With PBEsol, we obtain for ZrPtNi<sub>2</sub>Pd<sub>2</sub> (Imm2) a bulk modulus of 214 GPa.
With MACE-MPA-0 (machine-learned potential), we obtain for Zr<sub>6</sub>Ni<sub>2</sub>Li<sub>3</sub>CuAl<sub>6</sub> (P-6) a bulk modulus of 102 GPa.
With SevenNet-l3i5 (machine-learned potential), we obtain for Fe<sub>5</sub>Ni<sub>6</sub>Ge (Immm) a bulk modulus of 159 GPa.
Calculations on KBa<sub>2</sub>BiO<sub>5</sub> (Immm) with PBEsol yield a bulk modulus of 75 GPa.
With MACE-MPA-0+D3(BJ) (machine-learned potential), we obtain for Ba<sub>2</sub>SrIn<sub>2</sub>AsP<sub>3</sub> (Cm) a bulk modulus of 45 GPa.
Calculations on KHBr2 (I4/mcm) with PET-MAD-S 1.6 (machine-learned potential) yield a bulk modulus of 14 GPa.
With PET-OMat-S (machine-learned potential), we obtain for KMnCl3 (P4/mbm) (remark: not the ground state) a bulk modulus of 32 GPa.
Calculations on Co<sub>6</sub>Ga<sub>5</sub>Al (Cmmm) with PBEsol yield a bulk modulus of 200 GPa.
With PBEsol, we obtain for V2Ru2Ga (Cmcm) a bulk modulus of 245 GPa.
Calculations on NiAs-type nickel polonide with PET-MAD-S 1.6 (machine-learned potential) yield a bulk modulus of 92 GPa.
With PET-MAD-S 1.6+D3(BJ) (machine-learned potential), we obtain for ZrSn<sub>2</sub>S<sub>4</sub>Se<sub>2</sub> (C2/m) a bulk modulus of 35 GPa.
Calculations on SrPtAl<sub>3</sub> (Fmm2) with PET-OMAD-S (machine-learned potential) yield a bulk modulus of 73 GPa.
Calculations on BaSrW<sub>2</sub>O<sub>8</sub> (I-4) with r²SCAN yield a bulk modulus of 68 GPa.
With PBEsol, we obtain for IrPt<sub>8</sub> (I4/mmm) a bulk modulus of 298 GPa.
Calculations on CuAg3Hg2Sn2Te8 (C2) with PET-MAD-S 1.6 (machine-learned potential) yield a bulk modulus of 43 GPa.
With r²SCAN, we obtain for CsRbCd2Sb2 (P4mm) a bulk modulus of 19 GPa.
With EAM (force field), we obtain for Ta<sub>3</sub>Ni<sub>2</sub> (I4/mmm) a bulk modulus of 138 GPa.
Calculations on CaScB<sub>4</sub> (P6/mmm) with PBEsol yield a bulk modulus of 159 GPa.
With PET-OMat-S (machine-learned potential), we obtain for ZrTi<sub>2</sub>Fe<sub>2</sub>Cu (I4mm) a bulk modulus of 142 GPa.
Calculations on Nb2VMo (F-43m) with PET-OMat-S (machine-learned potential) yield a bulk modulus of 189 GPa.
With PET-OMAD-S (machine-learned potential), we obtain for Ag<sub>4</sub>Zn<sub>2</sub>Ga<sub>5</sub> (C2/m) a bulk modulus of 82 GPa.
Calculations on AgCuNiSn (Ama2) with SevenNet-l3i5 (machine-learned potential) yield a bulk modulus of 105 GPa.
With HSE06, we obtain for RbLi₂AcBi₂ (C2/m, No. 12) a bulk modulus of 23 GPa.
With PBEsol, we obtain for BaCaCoN<sub>2</sub> (C2/m) a bulk modulus of 60 GPa.
With vdW-DF-cx, we obtain for hafnium titanate (I4<sub>1</sub>md) a bulk modulus of 223 GPa. Experimentally, HfTiO4 (columbite-type (alpha-PbO2), disordered cations, Pbcn) has a bulk modulus of 147 GPa (ceramic, 300 K, high-pressure x-ray diffraction).
With PBEsol, we obtain for Cu<sub>2</sub>HPS<sub>4</sub> (P1) a bulk modulus of 51 GPa.
With MACE-MPA-0 (machine-learned potential), we obtain for Ta<sub>3</sub>MnRu<sub>2</sub> (P4/mmm) a bulk modulus of 211 GPa.
With PBEsol, we obtain for KGaSe<sub>2</sub> (C2/c) a bulk modulus of 16 GPa.
Calculations on CaPt<sub>3</sub>Ga<sub>2</sub> (P6/mmm) with SevenNet-0 (machine-learned potential) yield a bulk modulus of 145 GPa.
Calculations on Ni<sub>5</sub>Si (Pmmn) with PBEsol yield a bulk modulus of 239 GPa.
Calculations on Ir<sub>3</sub>PtAl<sub>4</sub> (P4/mmm) with PET-MAD-S 1.6 (machine-learned potential) yield a bulk modulus of 191 GPa.
With HSE06, we obtain for AgAlSSe (Cc) a bulk modulus of 61 GPa.